Crystal; Space group; System; Theory; Result; observed
Ti5MoCo4; P4/mmm; +2.25% biaxial strain in the (001) plane, other dimensions held; DFT (PBEsol); "D(E) averaged from about 0.2 eV below to about 0.2 eV above EF 1.043 states/eV per atom; E_strain 16.18 meV per atom; average in-plane stress (σxx + σyy)/2 (tensile > 0) 9.044 GPa"; -
VWS3Se; P3m1; at 4 GPa; DFT-LDA; "D(E) averaged from about 0.4 eV below to about 0.4 eV above EF 0.428 states/eV per atom; spin polarization near the Fermi level -2.27 %; largest local magnetic moment (spin contribution) 0.273 μB"; -
CsCl-type PbS; -; at 6 GPa; DFT (PBEsol); atomic volume 21.2 Å3/atom; PbS (Fm-3m) at ambient pressure: volume = 26.15 Å³/atom (diffraction)
Cu1 Rh8; I4/mmm; at 12 GPa; PET-MAD-S 1.6 (machine-learned potential); atomic volume 12.9 Å3/atom; -
Mn1 Ni2 Ta1; I4/mmm; -; BEEF-vdW; "D(E) averaged from about 0.2 eV below to about 0.2 eV above EF 0.707 states/eV per atom; ⟨vF⟩ 3.620 10⁵ m/s; spin polarization near the Fermi level -44.04 %; largest local magnetic moment (spin contribution) 2.361 μB"; -
Co1 Ge2; C2/m; -; HSE03; D(E) averaged from about 0.2 eV below to about 0.2 eV above EF 0.344 states/eV per atom; -
C1 Cr5 Ge3; P63/mcm; -2.4% uniaxial strain along [0001]; PET-OMat-S (machine-learned potential); atomic volume 11.9 Å3/atom; -
Au1 Ba4 Rh1; C2/m; -; r2SCAN meta-GGA; elastic-constant Debye temperature TD 93.66 K; -
C1 La1 N2 O2 Y1; P3m1; -; r2SCAN meta-GGA; atomic volume 15.3 Å3/atom; -
TiCoRhSi; Cmmm; -1% biaxial strain in the (001) plane; r2SCAN meta-GGA; "D(E) averaged from about 0.4 eV below to about 0.4 eV above EF 0.615 states/eV per atom; E_strain 3.899 meV per atom; average in-plane stress (σxx + σyy)/2 (tensile > 0) -4.757 GPa"; -
Sr2La2NiW2O12; R-3m; at 20 GPa; DFT (PBEsol); atomic volume 11.0 Å3/atom; -
Ba3 In2 O6; I4/mmm; -; r2SCAN meta-GGA; atomic volume 17.4 Å3/atom; volume = 17.33 Å³/atom (diffraction)